DFT results

BaPSe₃ in P2₁/c, +0.8% uniaxial deformation along [001]; PBE; V/N 30.2 Å³ per atom [lab value: unstrained BaPSe3 (P21/c): volume 28.68 Å³/atom (diffraction)]
AlB₃N₄ in P-6m2; SevenNet-l3i5+D3(BJ) (machine-learned potential); V/N 11.7 Å³ per atom